A Se atom occupying a S lattice site (Se_S) (site 1 of 4) in Hf2ZrNbS8 [P-3m1] (substituted fraction x = 1/24) was studied in r2SCAN+D3(BJ), where its DOS within ~0.4 eV of EF equals 0.218 states/eV per atom. Within SevenNet-0 (machine-learned potential), Co4Cu(10-11) [R-3m] (6.4-Å-thick slab) is found to have a γ_surf of 2.39 J/m². Within BEEF-vdW, Au5Ag6Zn(001) [Immm] (6.0-Å-thick slab) is found to have an electron work function of 4.80 eV. A neutral missing O atom (v_O) (2-fold site) in KLaTi2O6 [C2/m] (supercell size: 30 atoms, reference: pure elements) was studied in LDA, where its formation enthalpy equals 6.21 eV. A (100)-oriented surface of IST (In3SbTe2) [Immm] (4.3-Å-thick slab) was studied in LDA (remark: doubtful), where its electron work function equals 4.73 eV. Within HSE06, Rb2K2CdP2(11-20) [R-3m] (5.8-Å-thick slab) is found to have a γ_surf of 0.20 J/m². Within HSE06, Ru2Ga [P21/m] is found to have a DOS within ~0.4 eV of EF of 0.562 states/eV per atom. Within PBEsol, Al substituting for Ga (13-fold site) in BaPtPd2Ga4 [R-3m] (1 in 16) is found to have a substitutional energy of -0.59 eV. The (001) surface of AgInSn3 [C2/m] (11.6 Å film) was studied in HISS, where its electron work function equals 4.15 eV. A (100)-oriented surface of cadmium selenide (CdSe) [P42/mnm] (11.1-Å-thick slab) was studied in HISS, where its valence band maximum below the vacuum level equals 6.59 eV. In experiments on CdSe (P63mc), the ionisation energy is 6.6 eV (photoemission threshold). Within PBEsol, a neutral Ga antisite on the C site (Ga_C) in TiMo2GaC2 [P63/mmc] (supercell size: 48 atoms, reference: pure elements) is found to have a formation enthalpy of 4.29 eV. Within r2SCAN+D3(BJ), a two-dimensional crystal of Bi2Sb2S3Te3 [Pm] (2-layer stack) is found to have a valence band maximum below the vacuum level of 5.32 eV. Within r2SCAN, a neutral missing Sn atom (v_Sn) in AgCu2SnSe4 [I-42m] (supercell of 32 atoms) is found to have a DOS within ~0.4 eV of EF of 0.623 states/eV per atom. Ti2CrZn(110) [P4/mmm] (10.8-Å-thick slab) was studied in HSE06, where its electron work function equals 4.43 eV. Within PBEsol, CoPtCu2 [P4mm] is found to have a DOS within ~0.2 eV of EF of 0.668 states/eV per atom, an average Fermi velocity of 3.680 10⁵ m/s, a spin polarisation of the electronic states near the Fermi level of -43.66 %, a Hill shear modulus of 84.82 GPa, a Hill Young's modulus EH of 223.5 GPa and an elastic stiffness c11 of 340.5 GPa. Within optB88-vdW, La3Pd2Pt2Ga4 [Immm] is found to have a DOS within ~0.4 eV of EF of 0.681 states/eV per atom. Within HSE06, Ti substituting for Sc in ScInN2 [Pmc21] (1 in 8) (remark: doubtful: it includes the strain energy of another functional's geometry) is found to have a substitutional energy of 1.22 eV. Within PBEsol, YCuSTe(010) [P21/c] (11.0-Å-thick slab) is found to have an E_vac − E_CBM of 4.78 eV. A neutral missing Ir atom (v_Ir) (next to 12 Ir) in Ir3Ni [P4/mmm] (supercell of 32 atoms) was studied in r2SCAN+SOC, where its DOS within ~0.4 eV of EF equals 1.134 states/eV per atom. A neutral missing Pb atom (v_Pb) (site 3 of 4) in Pb7S5Se2 [R-3m] (supercell size: 42 atoms, reference: pure elements) was studied in r2SCAN, where its formation enthalpy equals 2.45 eV. Within r2SCAN+SOC, a neutral missing P atom (v_P) (site 4 of 4) in InAl2BP4 [Pm] (supercell size: 32 atoms, reference: pure elements) (remark: doubtful: it includes the strain energy of another functional's geometry) is found to have a formation enthalpy of 2.04 eV. A neutral Ca antisite on the Ba site (Ca_Ba) (site 1 of 4) in Ba9SrCa2 [P4/mmm] (supercell of 24 atoms) was studied in BEEF-vdW, where its DOS within ~0.4 eV of EF equals 1.554 states/eV per atom. Ag4SnSe5 [I4/m] was studied in HSE06, where its DOS within ~0.2 eV of EF equals 0.280 states/eV per atom. Within r2SCAN, a neutral Ga antisite on the Zn site (Ga_Zn) in Mg6ZnGa [C2/m] (supercell of 32 atoms) is found to have an avg. 1NN radial relaxation around the defect (+ outward, − inward) of 0.023 Å and a maximum displacement of a host atom from its unrelaxed position of 0.027 Å. Within SOGGA, a Hf atom occupying a Ti lattice site (Hf_Ti) in Ti2WNi [Fm-3m] (substituted fraction x = 1/16) is found to have a DOS within ~0.4 eV of EF of 0.726 states/eV per atom. Within vdW-DF3-opt1, the (11-20) surface of LaNiCu2 [R3m] (4.1 Å film) is found to have a DOS within ~0.2 eV of EF of 0.602 states/eV per atom. Within GAM, the (11-20) surface of ZrFeSb [P63mc] (10.8 Å film) is found to have a magnetic moment of 0.59 Bohr magnetons per atom. Within r2SCAN, a neutral Hf interstitial in Hf3GaN [Cmcm] (30-atom cell) is found to have a DOS within ~0.4 eV of EF of 0.453 states/eV per atom. Within r2SCAN, Ni3Si4(11-20) [R-3m] (7.2-Å-thick slab) is found to have a γ_surf of 1.81 J/m². Within v2-sregTM, Al substituting for Co (next to 9 Co and 3 Pd) in CoPd [P-6m2] (6.25% Al) is found to have a DOS within ~0.4 eV of EF of 0.947 states/eV per atom, a spin polarisation of the electronic states near the Fermi level of -60.95 %, a total magnetization of the cell of 31.2 Bohr magnetons and a maximum atom-resolved spin moment of 2.065 Bohr magnetons. YSc5S6(010) [C2/m] (11.0-Å-thick slab) was studied in HSE06 (remark: doubtful: it includes the strain energy of another functional's geometry), where its γ_surf equals 0.97 J/m². Within PBEsol+D3(BJ), AgInBi(110) [F-43m] (12.0-Å-thick slab) (remark: doubtful) is found to have a DOS within ~0.2 eV of EF of 0.574 states/eV per atom.